Computed values

Task: estimate the LDA (VWN) result for ordered Zn₀.₇₅Cd₀.₂₅Te (space group P4̄3m, No. 215) (remark: doubtful: it includes the strain energy of another functional's geometry).
Answer: mixing enthalpy with respect to F4̄3m CdTe and F4̄3m ZnTe 9.802 meV atom⁻¹

Q: What does PBE give for Ti₃Co₂NiSi₃ (space group Amm2, No. 38)?
A: The cell parameter a is 3.703 Å, the b is 10.44 Å, the c is 6.075 Å, the density is 5.718 g/cc, the mean nearest-neighbor separation is 2.415 Å and the mean nearest-neighbour (NN) distance of silicon for a coordination number of 9 is 2.481 Å.

Task: estimate the r2SCAN+SOC result for HfMoN₂ (space group P6̄m2, No. 187).
Answer: computed bandgap 0.00 eV

Q: What does PBE0@PBE give for a (110) slab of ordered In₀.₅Ga₀.₅N (space group I4̄2d, No. 122) (3.4 Å film)?
A: The CBM depth below vacuum is 3.67 eV.

Q: What does r²SCAN give for a nanosheet of BiSbTeSe₂ (remark: doubtful)?
A: The valence band maximum below the vacuum level is 5.73 eV.

Q: What does LDA give for NbAs (space group I41md)?
A: The volume is 16.9 Å3/atom.
In the lab, NbAs (I41md) shows a volume of 17.39 Å³/atom (diffraction).

Q: What does PBE give for a (112̄0) slab of CdGa₄As₄Se (space group R3m, No. 160) (8.2 Å film)?
A: The computed bandgap is 1.13 eV.

Task: estimate the PET-OMat-S (machine-learned potential) result for the neutral Ta_Mo defect in MoTaS₄ (space group P6̄m2, No. 187) (24-atom cell, from the pure elements) (remark: doubtful: it includes the strain energy of another functional's geometry).
Answer: E_f -0.63 eV

Task: estimate the PBEsol result for a (010) slab of FeB-type YNi (8.1 Å film).
Answer: electron work function 3.46 eV

Task: estimate the PBE result for a (112̄0) slab of CuPt-type GaAs₀.₅Sb₀.₅ (6.4 Å film).
Answer: mean nearest-neighbor separation 2.532 Å, film thickness measured between the outermost atomic centers 4.936 Å and minimum atomic pair distance r_min 2.459 Å

Q: What does HSE06@PBE give for SbSBr (space group Pnma)?
A: The computed largest spacing between adjacent energy levels near the Fermi level is 2.322 eV and the computed occupied-unoccupied gap is 2.322 eV.
As measured, SbSBr (Pnma) has an optical gap of 2.2 eV (approximate, light absorption).

Task: estimate the PBEsol result for the neutral V_Cs defect (site 2 of 2) in Cs₃P₂Cl₉ (space group P3̄m1, No. 164) (28-atom cell, from the pure elements).
Answer: E_f 4.15 eV